1. Co3Ni2Pt3Cu (space group C2): r2SCAN G-modulus 82 GPa, Young's modulus E 217 GPa
2. Cr4Ti5GeO18 (space group P1): r2SCANh ΔHf -2.9 eV atom⁻¹
3. TiVC2 (space group P63/mmc), (20-21) surface: r2SCAN E_surf 2.4 J/m^2
4. YbGa2N2 (space group P63/mmc): r2SCAN net spin moment 0.0 μB per atom
5. Ge4Si (space group P41212): r2SCAN V/N 23 A^3/atom
6. Ni2TaBO6 (space group Pnma): r2SCAN+U net spin moment 0.0 μB per atom
7. K2Al4GeSiAs2 (space group P3m1), temperature: 300: Boltzmann equation in PET-MAD, on a structure that the potential relaxed and DFT didn't mean lattice thermal conductivity κL at 300 K (BTE, machine learning potential) 5.32 W/(m·K), κL along the highest-κL direction (BTE, MLIP, 300 K) 7.12 W/(m·K), smallest principal value of the MLIP-based BTE lattice thermal conductivity tensor at 300 K 1.73 W/(m·K), κL,max/κL,min at 300 K (MLIP, BTE) 4.12, directionally averaged lattice thermal conductivity κL of the isotopically pure crystal at 300 K from the phonon BTE with an ML potential 5.39 W/(m·K), mean relative phonon linewidth at 300 K (BTE, machine-learning potential) 1.36 %
8. K2CdGeSe2S2 (space group Fmm2): r2SCANh ΔHf -1.0 eV atom⁻¹
9. YCuTe2 (space group P3m1): HSE06 calculated smallest direct band-gap energy Eg,dir 2.20 eV, calculated SOC-corrected band gap 1.02 eV, calculated density 5.94 g/cm³, energy relative to the most stable decomposition products 19 meV/atom [measured: YCuTe2 (low-temperature trigonal, P-3m1): band gap = 0.6 eV (ceramic)]
10. Tb2ReC2 (space group Pnma): r2SCAN Drude plasma frequency calculated with r2SCAN 2.51 eV, electrical resistivity of a square nanowire 8 nm wide at 300 K (r2SCAN) 64.6 μΩ cm, phonon-limited resistivity at 77 K from the Ziman formula (r2SCAN) 8.47 μΩ cm, Drude relaxation time at 300 K (r2SCAN) 14.2 fs, phonon-limited TCR at 300 K 0.396 % per K, r2SCAN electrical resistivity anisotropy ratio (max/min) 1.93
11. LiBePS4 (space group I-4): r2SCAN net spin moment 0.0 μB per atom
12. MgGeTe2 (space group R-3m): r2SCAN+rVV10 G-modulus 33 GPa, Young's modulus E 82 GPa
13. CaScO2 (space group Fd-3m): r2SCAN ΔHf -3.1 eV atom⁻¹
14. YZnAl (space group P63/mmc): r2SCAN V/N 21 A^3/atom
15. NaGaSnP2 (space group P63mc), (0001) slab: r2SCAN+rVV10 E_surf 0.7 J/m^2
16. Cs3TlCu4Ge4Se12 (space group P4cc), (100) slab: r2SCAN E_surf 0.1 J/m^2
17. Cu3GeTa2NbO11 (space group C2/c), temperature: 300: HSE06 mean lattice contribution to the thermal conductivity at 300 K with all elements monoisotopic (Boltzmann equation, HSE06) 2.27 W/(m·K), τ_4ph⁻¹/τ_tot⁻¹ for heat-carrying phonons at T = 300 K (HSE06, Boltzmann equation) 23.9 %, phonon MFP at 50% of cumulative κL at 300 K from the HSE06 Boltzmann transport equation 7.8 nm
18. iron antimonate (FeSbO4) (space group P21/c): r2SCAN+U incompressibility 201 GPa
19. Ag2Zn2Se3 (space group I-4m2): r2SCAN+rVV10 calculated density 6.31 g/cm³, energy relative to the most stable decomposition products 98 meV/atom, cohesion energy 2.97 eV atom⁻¹
20. Ba12Ni11O33 (space group R32): r2SCAN+U G-modulus 45 GPa, Young's modulus E 117 GPa
21. ζ′-Au5Sn: r2SCAN r2SCAN logarithmically averaged phonon energy ħω_log 5.9 meV, λL (clean limit, r2SCAN) 37 nm, ξ_clean (r²SCAN) 1093 nm, λ × mean-squared phonon energy 35 meV²
22. Ir2Te5 (space group P1): r2SCAN+rVV10 calculated band-gap energy 0.0 eV
23. Zn3InPTe3 (space group R3m): r2SCAN G-modulus 27 GPa, Young's modulus E 69 GPa
24. LiBe2GaSe4 (space group I-42m): r2SCAN+rVV10 incompressibility 62 GPa